Simulation summary

When SrCaZr2O6 (P4/mmm) is calculated with WC (remark: doubtful), the harmonic average of the effective mass of holes over crystal directions is 1.235 m_e.
When Sr3CrN3 (P6_3/m) (uniaxial strain ∥ [0001]: +3%, transverse dimensions constant) is calculated with PBE, the average nearest-neighbor distance is 2.154 angstrom, the min. N–1NN distance is 1.730 angstrom and the distance from N to its farthest first-shell neighbor is 1.730 angstrom.
When BaPbSr2Hf4O12 (I4/mmm) (+1% biaxial strain in the (001) plane) is calculated with PBE, the ΔE vs. the undeformed cell is 2.928 meV per atom and the avg. in-plane stress (+ = tension) is 3.471 GPa.
We ran PBE on HfZr2Se6 (P-3m1) (under an applied pressure of 2 GPa) and found that its lattice constant a is 4.611 angstrom, its unit-cell edge length c is 11.36 angstrom, its D_calc is 6.626 g/cm^3, its average nearest-neighbor distance is 2.821 angstrom and its mean Se-site bond distance (CN = 4) is 2.829 angstrom.
We ran PBEsol on rutile stannic oxide and found that its calculated E_g^dir is 0.876 eV. Experiment gives it a band gap of 3.5 eV (n-type electrode).
We ran PBEsol on Na3LiI4 (P-43m) and found that its effective mass of electrons is 0.35 m_e.
When Sr3HfZr2O9 (P4/mmm) is calculated with HSE06, the calculated electronic band gap is 4.90 eV.
When TiWGe2Si2 (C2) is calculated with PBEsol, the D_calc is 8.331 g/cm^3, the average nearest-neighbor distance is 2.542 angstrom, the lattice constant a is 4.750 angstrom, the cell parameter along the b axis is 8.424 angstrom, the unit-cell edge length c is 4.919 angstrom and the lattice angle β of the conventional cell is 118.7 °.
When hafnium zirconate (Pc) ((010) plane strained biaxially by +1%) is calculated with GW (G₀W₀@PBE), the calculated E_g^dir is 5.440 eV.
When Hf2TiS6 (C2/m) is calculated with r²SCAN0, the calculated electronic band gap is 2.19 eV.
When a 2D slab of LaYTe6 (+3% in-plane biaxial strain) is calculated with PBEsol, the calculated electronic band gap is 0.00 eV.
When ZnSnO2 (P4mm) is calculated with PBE+D3(BJ), the harmonic average of the effective mass of holes over crystal directions is 1.162 m_e.
When GeSi3 (P3m1) (lattice parameters set to SnSi3 values) is calculated with PET-MAD-S 1.6 (machine-learned potential) (remark: without LO-TO splitting), the highest Γ-point phonon frequency is 434 cm⁻¹. When Si0.75Ge0.25 (diamond-type random alloy, Fd-3m) is measured, the highest zone-centre phonon is 502 cm⁻¹ (film, 300 K, Raman scattering).
When GaB3N2P2 (P3m1) is calculated with LDA, the near-Fermi-level density of states (DOS, window half-width ≈ 0.2 eV) is 0.183 states/eV per atom.
When BePtO3 (Cmcm) (under an applied pressure of 4 GPa) is calculated with PBE, the calculated electronic band gap is 0.91 eV.
We ran WC on MnFePtPd (Cmmm) and found that its magnetization M is 1.78 μ_B/atom.
We ran PBEsol on In3Ga2As2Sb3 (Cm) (uniaxial strain ε = -1.5% along [100]) and found that its lattice constant a is 14.31 angstrom, its cell parameter along the b axis is 4.375 angstrom, its unit-cell edge length c is 10.69 angstrom, its D_calc is 5.681 g/cm^3, its average nearest-neighbor distance is 2.582 angstrom and its min. As–1NN distance is 2.469 angstrom.
When GdCoAgB2 (I-4m2) (under an applied pressure of 4 GPa) is calculated with PET-OMat-S (machine-learned potential), the cell volume per atom is 12.7 Å3/atom.
We ran PBE+D3(BJ) on Al3NAs2 (I-4m2) and found that its softest optical mode frequency at q = 0 (negative if unstable) is 77.30 cm⁻¹.
When yttrium(III) oxide (R-3c) is calculated with LDA (remark: without LO-TO splitting), the highest Γ-point phonon frequency is 597 cm⁻¹. In experiments on Y2O3 (Ia-3), the highest zone-centre phonon is 592 cm⁻¹ (powder, Raman).
When Mo3VS8 (Imm2) (sheared by +3% between the [100] and [001] axes) is calculated with r²SCAN+D3(BJ), the near-Fermi-level density of states (DOS, window half-width ≈ 0.4 eV) is 0.227 states/eV per atom, the ΔE vs. the undeformed cell is 4.111 meV per atom and the stress in shear is 2.493 GPa.
We ran r2SCAN on Sr2ZrPbO6 (P4/mmm) and found that its calculated electronic band gap is 1.17 eV.
When InAlO3 (Cm) is calculated with PBEsol, the min. O–1NN distance is 1.781 angstrom and the distance from O to its farthest first-shell neighbor is 2.149 angstrom.
We ran LAK on a 2D slab of NbOBrI and found that its electron affinity (EA) is 4.66 eV.
We ran PBE+D3 on nitratine (nitrate of soda) (-3% (0001) biaxial strain, out-of-plane dimension fixed) and found that its softest optical mode frequency at q = 0 (negative if unstable) is 38.00 cm⁻¹.
When triclinic perovskite bismuth nickel oxide is calculated with PBE+U, the formation energy per atom is -1.37 eV atom⁻¹.
When boron nitride (P-6m2) is calculated with GFN1-xTB (tight binding) (remark: without LO-TO splitting), the highest Γ-point phonon frequency is 1255 cm⁻¹. In experiments on BN (hexagonal, P63/mmc), the highest zone-centre phonon is 1370 cm⁻¹ (Lorentz oscillator parameters from literature infrared data).
When Hf3VFe2Si6 (Immm) is calculated with PBE, the lattice constant a is 5.151 angstrom, the cell parameter along the b axis is 7.879 angstrom and the unit-cell edge length c is 17.15 angstrom.
We ran PBE on B27 titanium monosilicide and found that its formation energy per atom is -0.77 eV atom⁻¹. As measured, it has a formation enthalpy of -39.2 kcal/mol (298 K).
We ran SCAN on Pb2SeTe (R-3m) (remark: doubtful: it includes the strain energy of another functional's geometry) and found that its formation energy per atom is -0.47 eV atom⁻¹.
When Nb4S3Te5 (Pm) is calculated with r²SCAN+D3(BJ), the near-Fermi-level density of states (DOS, window half-width ≈ 0.4 eV) is 0.533 states/eV per atom.
We ran PBEsol on InCoTeSe (P3m1) and found that its formation energy per atom is -0.14 eV atom⁻¹.